PBE predicts that MnFeNi$_2$ (space group C2/m, #12) (under uniaxial strain of +2% in the [100] direction) (remark: not the ground state) has a cell volume per atom of 11.4 Å³ per atom. PET-MAD-S 1.6 (machine-learned potential) predicts that HfMoPt$_8$ (space group P-1, #2) (under uniaxial strain of +2.4% in the [001] direction) has a cell volume per atom of 15.8 Å³ per atom. PET-OMat-S+D3(BJ) (machine-learned potential) predicts that HfSnS$_4$ (space group P-3m1, #164) (ε$_{biax}$ = -1.2% in the (0001) plane) has a cell volume per atom of 21.7 Å³ per atom. rev-vdW-DF2 predicts that AlB$_4$N$_4$P (space group Cm, #8) (at 2.5 gigapascals) has a cell volume per atom of 10.5 Å³ per atom. PBE+U gives Cr$_2$MnSbO$_6$ (space group R3, #146) a cell volume per atom of 11.6 Å³ per atom. optB88-vdW gives ordered AlP$_{0.5}$Sb$_{0.5}$ (space group P3m1, #156) a cell volume per atom of 25.2 Å³ per atom. PBE gives purple plague (AuAl$_2$) a cell volume per atom of 18.6 Å³ per atom. Experiment gives it a volume of 18.00 Å³/atom (diffraction). SevenNet-0 (machine-learned potential) predicts that V$_4$GaTe$_8$ (space group F-43m, #216) has a cell volume per atom of 27.5 Å³ per atom. GFN1-xTB (tight binding) predicts that In$_2$AlGaN$_4$ (space group P3m1, #156) has a cell volume per atom of 14.9 Å³ per atom. PBE gives Y$_2$Sc$_3$GaN$_6$ (space group Cm, #8) a cell volume per atom of 12.4 Å³ per atom. PBE+D3(BJ) predicts that wurtzite magnesium telluride has a cell volume per atom of 32.9 Å³ per atom. When MgTe (P63mc) is measured, the volume is 32.42 Å³/atom (diffraction). vdW-DF-cx gives SrPbZr$_2$O$_6$ (space group P4/mmm, #123) a cell volume per atom of 14.3 Å³ per atom. PBE+D3(BJ) predicts that ordered Hf$_{0.5}$Ti$_{0.5}$I$_4$ (space group P2, #3) has a cell volume per atom of 38.1 Å³ per atom. SCAN gives AgIn (space group P3m1, #156) a cell volume per atom of 20.8 Å³ per atom. r2SCAN predicts that diniobium carbide (space group P-3m1, #164) (ε$_{biax}$ = +1% in the (0001) plane) has a cell volume per atom of 14.3 Å³ per atom. PBEsol predicts that rhombohedral Sb (space group R-3m) (-0.75% biaxial strain in the (10-10) plane) has a cell volume per atom of 29.6 Å³ per atom. Experimentally, unstrained Sb (R-3m) has a volume of 30.21 Å³/atom (299 K, diffraction). r2SCAN predicts that D022 niobium trialuminide (under uniaxial strain of +3.6% in the [001] direction) has a cell volume per atom of 16.1 Å³ per atom. GFN1-xTB (tight binding) gives brookite TiO2 (space group Pbca) (+0.8% biaxial strain in the (010) plane) a cell volume per atom of 9.7 Å³ per atom. As measured, unstrained TiO2 (Pbca) has a volume of 10.72 Å³/atom (diffraction). PBEsol predicts that Cs2AuAsBr6 (space group Fm-3m) has a cell volume per atom of 31.5 Å³ per atom. PET-OMAD-S (machine-learned potential) predicts that ordered Mg$_{0.5}$Zn$_{0.5}$O (space group P4mm, #99) (under uniaxial strain of -0.75% in the [001] direction) has a cell volume per atom of 9.5 Å³ per atom. PBE gives Ga$_2$NAs (space group R3m, #160) a cell volume per atom of 17.4 Å³ per atom. PBE predicts that Hf$_2$CN (space group P4/mmm, #123) (ε$_{biax}$ = -1.6% in the (001) plane) has a cell volume per atom of 11.9 Å³ per atom. PBEsol gives AuAg$_9$InSn (space group P4mm, #99) a cell volume per atom of 17.5 Å³ per atom. MACE-MPA-0+D3(BJ) (machine-learned potential) predicts that Li$_8$HfO$_6$ (space group R-3, #148) (ε$_{biax}$ = -1.5% in the (0001) plane) has a cell volume per atom of 8.5 Å³ per atom.